First-principles data

DFT (PBE) run on tetragonal Zr3GeO8 [No. 121], (001) in-plane biaxial strain of +1.6% finished: lattice parameter along the a axis = 5.122 Å, c = 10.46 Å, density ρ = 5.739 g/cc, average distance from each atom to its closest neighbor = 1.974 Å, shortest bond length from Zr to its first coordination sphere = 2.077 Å, maximum first-shell Zr–neighbour separation r_max = 2.272 Å [experimental value: unstrained Zr3GeO8 (I-42m): a = 5.005, c = 10.452 Å (diffraction)]
DFT (PBE) run on tetragonal Sr3Ru2O7 [No. 139] finished: lattice parameter along the a axis = 3.971 Å, c = 20.44 Å, density ρ = 5.948 g/cc, average distance from each atom to its closest neighbor = 2.136 Å [experimental value: a = 3.89, c = 20.732 Å (body-centred tetragonal, n=2 Ruddlesden-Popper, single crystal)]
DFT (PBE) run on trigonal InGaSb2 [No. 156], 2 GPa finished: lattice parameter along the a axis = 4.460 Å, c = 7.377 Å, density ρ = 5.594 g/cc, average distance from each atom to its closest neighbor = 2.704 Å, shortest bond length from In to its first coordination sphere = 2.783 Å, maximum first-shell In–neighbour separation r_max = 2.828 Å
DFT (PBE) run on monoclinic In2GaAl3N6 [No. 8] finished: lattice parameter along the a axis = 12.14 Å, lattice parameter b = 3.272 Å, c = 7.776 Å, density ρ = 5.159 g/cc, average distance from each atom to its closest neighbor = 1.953 Å, conventional unit-cell parameter β = 104.7 degrees
DFT (r2SCAN) run on CuInSn [I4mm] finished: lattice parameter along the a axis = 3.152 Å, c = 12.54 Å, density ρ = 7.922 g/cc, average distance from each atom to its closest neighbor = 2.837 Å, shortest bond length from Cu to its first coordination sphere = 2.832 Å, maximum first-shell Cu–neighbour separation r_max = 3.152 Å
PBE+U run on hexagonal CsBe3NiF9 [No. 188] finished: lattice parameter along the a axis = 6.868 Å, c = 9.808 Å
DFT (PBEsol) run on monoclinic MgLa2ZrO6 [No. 14], -0.75% [100] uniaxial strain finished: lattice parameter along the a axis = 5.593 Å, lattice parameter b = 5.776 Å, c = 9.783 Å, density ρ = 6.242 g/cc, average distance from each atom to its closest neighbor = 2.140 Å, shortest bond length from Zr to its first coordination sphere = 2.077 Å
DFT (PBEsol) run on Zn3CdSn2O8 [Pm], -2.4% uniaxial strain along [001] finished: lattice parameter along the a axis = 5.364 Å, lattice parameter b = 3.295 Å, c = 9.392 Å, density ρ = 6.742 g/cc, average distance from each atom to its closest neighbor = 1.989 Å, shortest bond length from Cd to its first coordination sphere = 2.080 Å
DFT (PBEsol) run on MoVN2 [P4/mmm] finished: lattice parameter along the a axis = 2.969 Å, c = 4.196 Å, density ρ = 7.851 g/cc, average distance from each atom to its closest neighbor = 2.098 Å, shortest bond length from V to its first coordination sphere = 2.098 Å, maximum first-shell V–neighbour separation r_max = 2.099 Å
DFT (PBE) run on trigonal Sn2Si4C5Ge [No. 156], (0001) in-plane biaxial strain of -1.5% finished: lattice parameter along the a axis = 3.330 Å, c = 17.23 Å, density ρ = 4.844 g/cc, average distance from each atom to its closest neighbor = 1.984 Å, shortest bond length from Si to its first coordination sphere = 1.874 Å, maximum first-shell Si–neighbour separation r_max = 2.016 Å
DFT (PBE) run on SnGe2SiO8 [Cmm2], -2% biaxial strain in the (001) plane finished: lattice parameter along the a axis = 6.184 Å, lattice parameter b = 6.306 Å, c = 5.979 Å, density ρ = 5.984 g/cc, average distance from each atom to its closest neighbor = 1.850 Å, shortest bond length from O to its first coordination sphere = 1.787 Å
DFT (PBE) run on monoclinic Hf3Zr4N7 [No. 12], (100) in-plane biaxial strain of +2% finished: lattice parameter along the a axis = 10.56 Å, lattice parameter b = 3.295 Å, c = 9.889 Å, density ρ = 9.686 g/cc, average distance from each atom to its closest neighbor = 2.282 Å, shortest bond length from N to its first coordination sphere = 2.260 Å
DFT (PBEsol) run on monoclinic SnWO5 [No. 6], +1.2% [100] uniaxial strain finished: lattice parameter along the a axis = 3.840 Å, lattice parameter b = 3.778 Å, c = 6.713 Å, density ρ = 6.601 g/cc, average distance from each atom to its closest neighbor = 1.895 Å, shortest bond length from Sn to its first coordination sphere = 1.948 Å
DFT (PBEsol) run on orthorhombic WPN3 [No. 38], (010) in-plane biaxial strain of +1% finished: lattice parameter along the a axis = 2.783 Å, lattice parameter b = 5.299 Å, c = 9.146 Å, density ρ = 6.324 g/cc, average distance from each atom to its closest neighbor = 1.715 Å, shortest bond length from W to its first coordination sphere = 2.019 Å
DFT (PBE) run on monoclinic LaYCo4P4 [No. 12], ferromagnetic order finished: lattice parameter along the a axis = 10.40 Å, lattice parameter b = 3.893 Å, c = 7.789 Å, density ρ = 6.669 g/cc, average distance from each atom to its closest neighbor = 2.389 Å, conventional unit-cell parameter β = 112.0 degrees
DFT (LDA) run on La2GaAlO6 [C2/m] finished: lattice parameter along the a axis = 9.293 Å, lattice parameter b = 5.359 Å, c = 5.408 Å, density ρ = 7.128 g/cc, average distance from each atom to its closest neighbor = 1.993 Å, conventional unit-cell parameter β = 125.5 degrees
PBE+D3(BJ) run on Sb2Te3 [R-3m], -2% biaxial strain in the (0001) plane finished: lattice parameter along the a axis = 4.189 Å, c = 30.46 Å, density ρ = 6.740 g/cc, average distance from each atom to its closest neighbor = 3.017 Å, shortest bond length from Sb to its first coordination sphere = 2.988 Å, maximum first-shell Sb–neighbour separation r_max = 3.135 Å [experimental value: unstrained Sb2Te3 (R-3m): a = 4.25 Å, density 6.5 g/cm³ (300 K)]
DFT (PBEsol) run on TiPO3, free-standing 2D crystal finished: lattice parameter along the a axis = 4.859 Å, average distance from each atom to its closest neighbor = 1.678 Å, thickness d from the bottommost to the topmost atom = 2.788 Å
DFT (PBEsol) run on tetragonal Pb3STe2 [No. 139], I4mm configuration finished: lattice parameter along the a axis = 4.454 Å, c = 18.73 Å, density ρ = 8.127 g/cc, average distance from each atom to its closest neighbor = 3.034 Å
DFT (PBEsol) run on monoclinic InGaAl2N4 [No. 8], (001) in-plane biaxial strain of -2% finished: lattice parameter along the a axis = 11.66 Å, lattice parameter b = 3.159 Å, c = 5.640 Å, density ρ = 5.272 g/cc, average distance from each atom to its closest neighbor = 1.912 Å, shortest bond length from Al to its first coordination sphere = 1.854 Å
PBE+D3(BJ) run on trigonal W2Se3Te [No. 156] finished: lattice parameter along the a axis = 3.332 Å, c = 13.03 Å, density ρ = 9.707 g/cc, average distance from each atom to its closest neighbor = 2.569 Å
PBE+D3(BJ) run on W4Se7Te [Cm], +1.2% biaxial strain in the (100) plane finished: lattice parameter along the a axis = 26.44 Å, lattice parameter b = 3.347 Å, c = 5.791 Å, density ρ = 9.403 g/cc, average distance from each atom to its closest neighbor = 2.558 Å, shortest bond length from Te to its first coordination sphere = 2.714 Å
DFT (PBE) run on orthorhombic RuB4 [No. 58], 2 GPa finished: lattice parameter along the a axis = 4.745 Å, lattice parameter b = 5.532 Å, c = 3.117 Å, density ρ = 5.856 g/cc, average distance from each atom to its closest neighbor = 1.802 Å, shortest bond length from Ru to its first coordination sphere = 2.104 Å
PBE+D3(BJ) run on CdI2-type HfS2, (0001) in-plane biaxial strain of +2% finished: lattice parameter along the a axis = 3.670 Å, c = 5.709 Å, density ρ = 6.049 g/cc, average distance from each atom to its closest neighbor = 2.551 Å, shortest bond length from S to its first coordination sphere = 2.551 Å, maximum first-shell S–neighbour separation r_max = 2.551 Å [experimental value: unstrained HfS2 (P-3m1): a = 3.629 Å (single crystal, 290 K, single-crystal X-ray diffraction), density 6.03 g/cm³]